First-principles data

## cubic Cs3Sb, (110) plane strained biaxially by +0.8%
DFT-PBE results
strain energy Es: 0.363 meV per atom
average in-plane normal stress (+ tensile, − compressive): 0.158 GPa

## KInS2 in R-3m, (0001) plane strained biaxially by +1.5%
DFT-PBEsol results
remark: without LO-TO splitting
maximum zone-center phonon frequency (no LO-TO splitting): 272 cm⁻¹

## ScCrGa2 in P4/mmm
DFT-PBEsol results
remark: not the ground state
average volume per atom: 15.7 Å3/atom

## TaSi2CGe2 in Imm2
PET-OMat-S (machine-learned potential) results
remark: without LO-TO splitting
maximum zone-center phonon frequency (no LO-TO splitting): 772 cm⁻¹

## ErYInCd in F-43m
PET-OMat-S (machine-learned potential) results
remark: without LO-TO splitting
maximum zone-center phonon frequency (no LO-TO splitting): 133 cm⁻¹

## InVO4 in I4_1/a
B3LYP results
theoretical min. direct gap: 3.469 eV

## W2Mo2Ge3Si5 in Pm
SCAN results
average volume per atom: 13.9 Å3/atom

## tetragonal SrTiO3, (001) plane strained biaxially by -2%
GLLB-SC results
remark: doubtful
electron effective mass m*: 0.83 m₀
experiment: unstrained SrTiO3 (I4/mcm): electron mass = 1.5 m_e (single crystal, quantum oscillations)

## CrBr3 in R-3
vdW-DF2 results
largest local spin magnetic moment μ_spin: 2.890 μ_B
experiment: ordered moment = 2.74 μB (rhombohedral layered, for Cr, 6 K, neutron powder diffraction)

## Ta3NbO10 in Pm
DFT-PBEsol results
a: 6.790 Å
b-axis lattice constant: 3.861 Å
c-axis lattice parameter: 7.685 Å
mass density: 6.840 g/cm^3
avg. NN distance rNN: 1.931 Å
angle β between the conventional lattice vectors a and c: 106.5 deg

## Ga2Te3 in Cc
PBE0@PBE results
remark: doubtful: the k-points may have missed a band edge, or a crossing of bands
theoretical bandgap: 1.90 eV
experiment: Ga2Te3 (F-43m): band gap = 1.3 eV

## 2H-SiC, (0001) plane strained biaxially by +1.5%
PBE0 results
theoretical bandgap: 4.06 eV
experiment: unstrained SiC (2H, P63mc): band gap = 3.33 eV